Computed values

At the DFT-r2SCAN level, B2Ga3P5 (#44) shows a theoretical density of 3.895 g/cm³, a mean NN distance of 2.105 angstrom, a lattice parameter along the a axis of 3.562 angstrom, a unit cell dimension b of 17.84 angstrom, a c of 5.175 angstrom and an average distance from the P site to its first coordination shell of 2.139 angstrom.

According to DFT-r2SCAN, Mg3S3Se2Zn2 (#160) (in the Cd3Zn2S3Se2 lattice) (remark: without LO-TO splitting) has a highest phonon wavenumber at q = 0 (without LO–TO splitting) of 364 cm-1.

According to PET-MAD-S 1.6 (machine-learned potential), GeSSe (I212121) has an isotropic shear modulus μ (Hill approximation) of 14.97 GPa, an isotropic Young's modulus in the Voigt–Reuss–Hill (VRH) scheme of 36.73 GPa, a Hill-averaged Poisson ratio of 0.227, a polycrystalline P-wave velocity of 3.303 km/s, a shear sound speed (polycrystalline) of 1.964 km/s and a θD^el of 218.0 K.

At the mBEEF level, InLiMoOs (#216) shows a formation energy from the elements of 0.0 eV/atom.

At the DFT-PBEsol level, AgCaSi2Zn (#119) (ε_biax = -1.5% in the (001) plane) shows a softest optical mode frequency at q = 0 (negative if unstable) of 98.33 cm-1.

According to optB88-vdW, CuMg4Rh (#97) has a DOS near EF (about ±0.2 eV) of 0.239 states/eV per atom.

According to DFT-PBEsol, LuPtGe3 (I4mm) has a volume of 19 Å³ per atom.

At the HSE12s level, Fe2Ni2Ga (R-3m) shows a computed bandgap of 0.0 eV.

At the optPBE-vdW level, TiFeNiSi2 (I-4m2) shows a volume of 13 Å³ per atom.

At the DFT-PBEsol level, MgLaNi2Ga2 (P-3m1) shows a DOS near EF (about ±0.2 eV) of 0.623 states/eV per atom, an isotropic shear modulus μ (Hill approximation) of 39.77 GPa, an isotropic Young's modulus in the Voigt–Reuss–Hill (VRH) scheme of 104.2 GPa, a stiffness matrix element C11 of 173.7 GPa, a stiffness matrix element C12 of 64.70 GPa and a stiffness matrix element C13 of 53.56 GPa.

At the DFT-PBEsol level, InVZr2 (#123) shows a bulk modulus K of 114 GPa.

At the PET-OMAD-S+D3(BJ) (machine-learned potential) level, InGaAlAs3 (Cm) shows a softest optical mode frequency at q = 0 (negative if unstable) of 52.62 cm-1, a directionally averaged lattice thermal conductivity κL at 300 K of 14.01 W/(m·K) and an isotopically pure lattice thermal conductivity κ_pure at 300 K, averaged over x, y and z of 14.06 W/(m·K).

According to r2SCAN+rVV10, Se2TaTe2W (#156) ((0001)-plane biaxial strain: +1%, cell clamped out of plane) has a softest optical mode frequency at q = 0 (negative if unstable) of 18.51 cm-1.

At the rSCAN level, Al2C2Sr (#164) ((0001)-plane biaxial strain: +2.4%, cell clamped out of plane) shows an energy relative to the unstrained structure of 15.06 meV atom⁻¹ and an average in-plane stress (tensile positive) of 6.830 GPa.

At the r2SCANh level, NaLa2FeO6 (R-3) shows a volume of 12 Å³ per atom.

According to DFT-PBEsol, K2O6SnTa (#225) has a DOS near EF (about ±0.2 eV) of 0.506 states/eV per atom, an isotropic shear modulus μ (Hill approximation) of 91.37 GPa, an isotropic Young's modulus in the Voigt–Reuss–Hill (VRH) scheme of 230.5 GPa, a stiffness matrix element C11 of 333.2 GPa, a stiffness matrix element C12 of 75.12 GPa and a stiffness matrix element C44 of 72.31 GPa.

According to SevenNet-l3i5 (machine-learned potential), rock-salt CaO (Fm-3m) has a volume of 14 Å³ per atom. Experimentally, it has a volume of 13.92 Å³/atom (298 K, diffraction).

At the DFT-r2SCAN level, Mg3O5Zn2 (#12) (ε_biax = +1.5% in the (010) plane) (remark: without LO-TO splitting) shows a highest phonon wavenumber at q = 0 (without LO–TO splitting) of 557 cm-1.

According to TPSS, Fe2PdPt (#123) has a net magnetization of 1.7 μB/atom.

At the DFT-r2SCAN level, AlGaN2 (#156) (ε_biax = +1.2% in the (10-10) plane) shows a volume of 11 Å³ per atom.

At the r2SCAN+rVV10 level, gamma-molybdenum monocarbide (ε_biax = -2% in the (0001) plane) shows a volume of 10 Å³ per atom.

According to DFT-r2SCAN, AlLiS4Zn2 (#121) has a softest optical mode frequency at q = 0 (negative if unstable) of 101.3 cm-1, an orientationally averaged electronic relative permittivity εr,∞ of 4.717, a direction-averaged n(0) of 2.172 and an optical birefringence (extraordinary minus ordinary) of 0.002.

At the DFT (LDA) level, Ba2ScAgO4 (P4/mmm) shows a volume of 17 Å³ per atom.

According to DFT-PBEsol, BiLiSr (#194) has a volume of 29 Å³ per atom.